DFT results

As measured, unstrained KTaO3 (perovskite type, Pm-3m) has a density of 7.013 g/cm³ (X-ray cell volume). KTaO3 (space group Pm-3m) (+2% biaxial strain in the (110) plane) was studied in HSE, where its ρ equals 6.833 g/cm^3, its average nearest-neighbor distance equals 2.164 angstrom, its minimum first-shell distance around Ta equals 2.001 angstrom, its longest Ta–neighbour distance in the first coordination sphere equals 2.034 angstrom and its ε$_{zz}$ (z normal to the (110) plane) equals -1.278 %.
When VBr3 (R-3) is measured, the density is 4.41 g/cm³ (X-ray density). Within r2SCAN+D3(BJ), VBr$_{3}$ (space group C2/m, no. 12) (spins alternating (100) planes) is found to have a ρ of 4.378 g/cm^3.
As measured, HfSiO4 (hafnon, zircon type, I41/amd) has a density of 7 g/cm³. HfSiO4 (space group Pmmm) was studied in GGA-PBEsol, where its ρ equals 7.244 g/cm^3, its average nearest-neighbor distance equals 1.890 angstrom, its length of lattice vector a equals 2.956 angstrom, its cell length b equals 6.412 angstrom, its unit-cell parameter c equals 6.545 angstrom and its ⟨d$_{NN}$⟩ (Hf site, 6-fold coordination) equals 2.015 angstrom.
Experimentally, unstrained Nb3Sn (Cr3Si type, Pm-3n) has a density of 8.92 g/cm³ (from X-ray cell, X-ray density). Within r²SCAN, A15 Nb3Sn (space group Pm-3n) (-1% biaxial strain in the (110) plane) is found to have a ρ of 8.892 g/cm^3, an average nearest-neighbor distance of 2.701 angstrom, a minimum first-shell distance around Nb of 2.612 angstrom, a longest Nb–neighbour distance in the first coordination sphere of 3.318 angstrom and an ε$_{zz}$ (z normal to the (110) plane) of 1.498 %.
Experiment gives V2O5 (orthorhombic, Pmmn) a density of 3.35 g/cm³. V$_{2}$O$_{5}$ (space group Pbam, no. 55) was studied in r²SCAN, where its ρ equals 3.176 g/cm^3, its average nearest-neighbor distance equals 1.697 angstrom, its length of lattice vector a equals 4.861 angstrom, its cell length b equals 12.11 angstrom, its unit-cell parameter c equals 3.231 angstrom and its ⟨d$_{NN}$⟩ (V site, 5-fold coordination) equals 1.825 angstrom.
BiTl$_{2}$SbO$_{8}$ (space group Immm, no. 71) was studied in r²SCAN, where its ρ equals 8.712 g/cm^3, its average nearest-neighbor distance equals 2.048 angstrom, its length of lattice vector a equals 6.628 angstrom, its cell length b equals 6.901 angstrom, its unit-cell parameter c equals 7.230 angstrom and its ⟨d$_{NN}$⟩ (Tl site, 6-fold coordination) equals 2.236 angstrom.
C$_{4}$H$_{10}$N$_{4}$S$_{2}$ (space group P$\bar{1}$, no. 2) (at 4 GPa) was studied in HSE06+D3, where its ρ equals 1.770 g/cm^3, its average nearest-neighbor distance equals 1.134 angstrom and its average distance from the S site to its first coordination shell equals 1.682 angstrom.
Au2NiSn (space group P4/mmm) was studied in GGA-PBEsol, where its ρ equals 13.96 g/cm^3, its average nearest-neighbor distance equals 2.677 angstrom, its length of lattice vector a equals 3.516 angstrom, its unit-cell parameter c equals 5.496 angstrom and its ⟨d$_{NN}$⟩ (Ni site, 10-fold coordination) equals 2.795 angstrom.
Within r2SCAN+rVV10, Al$_{2}$B$_{3}$N$_{3}$As$_{2}$ (space group R3m, no. 160) is found to have a ρ of 4.193 g/cm^3, an average nearest-neighbor distance of 1.781 angstrom, a length of lattice vector a of 2.867 angstrom, a unit-cell parameter c of 46.43 angstrom and an average distance from the As site to its first coordination shell of 2.030 angstrom.
In experiments on unstrained Ag3PO4 (cubic, P-43n), the density is 6.37 g/cm³ (298 K). Within HSE, Ag$_{3}$PO$_{4}$ (space group P$\bar{4}$3n, no. 218) (+0.75% biaxial strain in the (001) plane) is found to have a ρ of 6.213 g/cm^3, an average nearest-neighbor distance of 1.863 angstrom, a minimum first-shell distance around O of 1.546 angstrom, a longest O–neighbour distance in the first coordination sphere of 1.546 angstrom and an ε$_{zz}$ (z normal to the (001) plane) of -0.900 %.
ordered Tl$_{2}$S$_{2.5}$Te$_{0.5}$ (space group I4/m, no. 87) was studied in r²SCAN, where its ρ equals 7.189 g/cm^3, its average nearest-neighbor distance equals 2.775 angstrom, its length of lattice vector a equals 9.482 angstrom, its unit-cell parameter c equals 5.680 angstrom and its average distance from the S site to its first coordination shell equals 2.747 angstrom.
As measured, Sb (Fm-3m) has a = 4.61 Å (diffraction). As measured, Sb (A7, R-3m) has a density of 6.62 g/cm³. Sb (space group Fm$\bar{3}$m, no. 225) was studied in r²SCAN, where its ρ equals 7.444 g/cm^3, its average nearest-neighbor distance equals 3.374 angstrom, its length of lattice vector a equals 4.772 angstrom and its ⟨d$_{NN}$⟩ (Sb site, 12-fold coordination) equals 3.374 angstrom.
Within r²SCAN, VCu3 (space group Fm-3m) is found to have a ρ of 8.403 g/cm^3, an average nearest-neighbor distance of 2.494 angstrom, a length of lattice vector a of 5.759 angstrom and a ⟨d$_{NN}$⟩ (Cu site, 12-fold coordination) of 2.622 angstrom.
In the lab, unstrained CaSiO3 (perovskite, Pm-3m) shows a density of 4.23 g/cm³ (298 K). Within HSE, cubic CaSiO$_{3}$ perovskite (-1.5% uniaxial strain along [001]) is found to have a ρ of 4.264 g/cm^3, an average nearest-neighbor distance of 1.923 angstrom, a minimum first-shell distance around Si of 1.758 angstrom, a longest Si–neighbour distance in the first coordination sphere of 1.793 angstrom and an average lateral strain of 0.472 %.
Within GGA-PBEsol, PtNiFe$_{8}$Mn$_{4}$ (space group C2, no. 5) (remark: doubtful) is found to have a ρ of 10.11 g/cm^3, an average nearest-neighbor distance of 2.416 angstrom, a length of lattice vector a of 4.303 angstrom, a cell length b of 17.42 angstrom, a unit-cell parameter c of 4.303 angstrom and a ∠(a, c) of the conventional cell of 110.4 deg.
SnSc$_{3}$O$_{2}$ (space group P6$_{3}$/mmc, no. 194) was studied in r²SCAN, where its ρ equals 5.376 g/cm^3, its average nearest-neighbor distance equals 2.372 angstrom, its length of lattice vector a equals 3.219 angstrom, its unit-cell parameter c equals 19.67 angstrom and its ⟨d$_{NN}$⟩ (O site, 6-fold coordination) equals 2.254 angstrom.
ordered LaZn$_{1.5}$Hg$_{2.5}$ (space group C2, no. 5) was studied in r²SCAN, where its ρ equals 10.49 g/cm^3, its average nearest-neighbor distance equals 2.784 angstrom, its length of lattice vector a equals 11.16 angstrom, its cell length b equals 6.729 angstrom, its unit-cell parameter c equals 6.230 angstrom and its ∠(a, c) of the conventional cell equals 90.64 deg.
Within GGA-PBEsol, FeCo3B4 (space group Pmm2) is found to have a ρ of 7.529 g/cm^3, an average nearest-neighbor distance of 1.953 angstrom, a length of lattice vector a of 2.802 angstrom, a cell length b of 3.020 angstrom, a unit-cell parameter c of 7.191 angstrom and a ⟨d$_{NN}$⟩ (Co site, 7-fold coordination) of 2.094 angstrom.
When PuSi (Pnma) is measured, the density is 10.152 g/cm³ (X-ray). Within GGA-PBEsol, PuSi (space group F-43m) (remark: not the ground state) is found to have a ρ of 7.131 g/cm^3, an average nearest-neighbor distance of 2.740 angstrom, a length of lattice vector a of 6.329 angstrom and a shortest interatomic distance involving Pu of 2.740 angstrom.
Al$_{2}$CF$_{2}$ (space group R$\bar{3}$m, no. 166) was studied in r2SCAN+D3(BJ), where its ρ equals 3.345 g/cm^3, its average nearest-neighbor distance equals 2.030 angstrom, its length of lattice vector a equals 2.970 angstrom, its unit-cell parameter c equals 20.28 angstrom and its ⟨d$_{NN}$⟩ (Al site, 6-fold coordination) equals 2.037 angstrom.
Within r²SCAN, Zr2CoPtCu2Sn2 (space group P-4m2) is found to have a ρ of 10.08 g/cm^3, an average nearest-neighbor distance of 2.755 angstrom, a length of lattice vector a of 4.493 angstrom, a unit-cell parameter c of 6.536 angstrom and a ⟨d$_{NN}$⟩ (Sn site, 14-fold coordination) of 2.962 angstrom.
Cu2HgGeSeS2Te (space group Cm) was studied in r²SCAN, where its ρ equals 6.107 g/cm^3, its average nearest-neighbor distance equals 2.385 angstrom, its length of lattice vector a equals 8.166 angstrom, its cell length b equals 8.110 angstrom, its unit-cell parameter c equals 6.808 angstrom and its ∠(a, c) of the conventional cell equals 126.0 deg.
Within r²SCAN, Li$_{6}$Si (space group R$\bar{3}$m, no. 166) is found to have a ρ of 0.994 g/cm^3, an average nearest-neighbor distance of 2.526 angstrom, a length of lattice vector a of 4.469 angstrom, a unit-cell parameter c of 20.21 angstrom and an average distance from the Li site to its first coordination shell of 2.939 angstrom.
Pt$_{3}$Sn$_{2}$S$_{4}$Se$_{6}$ (space group P3m1, no. 156) was studied in rev-vdW-DF2, where its ρ equals 7.270 g/cm^3, its average nearest-neighbor distance equals 2.558 angstrom, its length of lattice vector a equals 3.742 angstrom, its unit-cell parameter c equals 26.84 angstrom and its ⟨d$_{NN}$⟩ (Sn site, 6-fold coordination) equals 2.640 angstrom.
Within r²SCAN, SnCdCa$_{2}$ (space group Fm$\bar{3}$m, no. 225) is found to have a ρ of 4.633 g/cm^3, an average nearest-neighbor distance of 3.309 angstrom, a length of lattice vector a of 7.642 angstrom and a ⟨d$_{NN}$⟩ (Cd site, 8-fold coordination) of 3.309 angstrom.
Ta$_{2}$Mg$_{4}$O$_{9}$ (space group P3c1, no. 158) was studied in GGA-PBEsol, where its ρ equals 6.194 g/cm^3, its average nearest-neighbor distance equals 1.979 angstrom, its length of lattice vector a equals 5.173 angstrom and its unit-cell parameter c equals 13.95 angstrom.
Within r²SCAN, Ir$_{4}$AgNi$_{2}$ (space group Imm2, no. 44) is found to have a ρ of 17.14 g/cm^3, an average nearest-neighbor distance of 2.596 angstrom, a length of lattice vector a of 2.709 angstrom, a cell length b of 3.733 angstrom, a unit-cell parameter c of 19.04 angstrom and a ⟨d$_{NN}$⟩ (Ir site, 12-fold coordination) of 2.678 angstrom.
Mn$_{4}$NbTi$_{3}$ (space group C2/m, no. 12) was studied in r²SCAN, where its ρ equals 7.123 g/cm^3, its average nearest-neighbor distance equals 2.563 angstrom, its length of lattice vector a equals 8.452 angstrom, its cell length b equals 5.972 angstrom, its unit-cell parameter c equals 9.428 angstrom and its ∠(a, c) of the conventional cell equals 116.6 deg.
Within r²SCAN, NiCa$_{4}$S$_{6}$ (space group R$\bar{3}$c, no. 167) is found to have a ρ of 2.951 g/cm^3, an average nearest-neighbor distance of 2.521 angstrom, a length of lattice vector a of 10.92 angstrom, a unit-cell parameter c of 13.44 angstrom and an average distance from the S site to its first coordination shell of 2.354 angstrom.
ordered Hf$_{0.8}$Ti$_{0.2}$S$_{0.2}$Se$_{1.8}$ (space group Cm, no. 8) was studied in HSE06+D3, where its ρ equals 6.769 g/cm^3, its average nearest-neighbor distance equals 2.595 angstrom, its length of lattice vector a equals 31.86 angstrom, its cell length b equals 3.692 angstrom, its unit-cell parameter c equals 6.276 angstrom and its ∠(a, c) of the conventional cell equals 90.03 deg.
Within r2SCAN+rVV10, Ti$_{2}$WSe$_{6}$ (space group P$\bar{6}$m2, no. 187) is found to have a ρ of 6.230 g/cm^3, an average nearest-neighbor distance of 2.554 angstrom, a length of lattice vector a of 3.418 angstrom, a unit-cell parameter c of 19.84 angstrom and a ⟨d$_{NN}$⟩ (Ti site, 6-fold coordination) of 2.553 angstrom.
Within r²SCAN, AlFe$_{2}$LaO$_{6}$ (space group P4/mmm, no. 123) is found to have a ρ of 5.603 g/cm^3, an average nearest-neighbor distance of 2.061 angstrom, a length of lattice vector a of 5.373 angstrom, a unit-cell parameter c of 3.835 angstrom and a ⟨d$_{NN}$⟩ (La site, 12-fold coordination) of 2.693 angstrom.